First-principles data

crystal	space group	case	theory	remark	result	measured
orthorhombic HK3OS4W	Pmn2_1	-	HSE06 hybrid DFT	-	theoretical widest band gap in the vicinity of the Fermi level 3.402 eV; theoretical energy separation between the highest filled and lowest empty states 3.402 eV	-
In4Al3P3As4	Cm	-	HISS	-	theoretical widest band gap in the vicinity of the Fermi level 1.727 eV; theoretical energy separation between the highest filled and lowest empty states 1.727 eV	-
hexagonal GaInO3	-	point defect Cu_Ga, 1 in 6	HSE06 hybrid DFT	doubtful	theoretical widest band gap in the vicinity of the Fermi level 2.267 eV	undoped GaInO3 (β-Ga2O3 type, C2/m): band gap 3.3 eV (approximate)
cubic F6K2Mn	-	point defect Cs_K, 1 in 8	RS-DDH	-	theoretical widest band gap in the vicinity of the Fermi level 8.362 eV; theoretical energy separation between the highest filled and lowest empty states 8.362 eV; total spin moment per cell 12 μ_B; largest on-site spin moment 2.701 μ_B	-
Mg2SnZnO4	Pmm2	Al substituting for Zn, 1 in 4	HSE06+D3(BJ)	-	theoretical widest band gap in the vicinity of the Fermi level 1.228 eV; theoretical energy separation between the highest filled and lowest empty states 0.000 eV	-
tetragonal AlO2SY	P4mm	point defect Ca_Y, 12.5% Ca	BLYP	-	theoretical widest band gap in the vicinity of the Fermi level 3.458 eV; theoretical energy separation between the highest filled and lowest empty states 0.000 eV	-
orthorhombic CdHgTe4Zn2	Amm2	point defect Cu_i^×, 32-atom cell	r2SCAN+rVV10	-	theoretical widest band gap in the vicinity of the Fermi level 0.699 eV; theoretical energy separation between the highest filled and lowest empty states 0.000 eV	-
monoclinic NiS4Zr2	Cm	point defect Zr_Ni^×, 35-atom cell	PBE0-1/3	-	theoretical widest band gap in the vicinity of the Fermi level 1.171 eV; theoretical energy separation between the highest filled and lowest empty states 1.171 eV	-
BaLaAuTe3	Cmcm	-	LC-ωPBE	-	theoretical widest band gap in the vicinity of the Fermi level 6.143 eV; theoretical energy separation between the highest filled and lowest empty states 6.143 eV	-
wolframite-type GaTaO4	P2/c	Ir substituting for Ga, 25% Ir	DD-r2SCANH+SOC	-	theoretical widest band gap in the vicinity of the Fermi level 3.692 eV; theoretical energy separation between the highest filled and lowest empty states 3.692 eV	undoped GaTaO4 (P2/c): band gap 4.61 eV (powder, diffuse reflectance)
Ba2CN2BrI	Cm	-	HSE06 hybrid DFT	-	theoretical widest band gap in the vicinity of the Fermi level 5.100 eV; theoretical energy separation between the highest filled and lowest empty states 5.100 eV	-
monoclinic AlCu2InO4	P2/m	point defect Cl_O (next to 1 Al, 1 Cu and 2 In), 1 in 16	r2SCAN meta-GGA	-	theoretical widest band gap in the vicinity of the Fermi level 1.042 eV; theoretical energy separation between the highest filled and lowest empty states 0.000 eV	-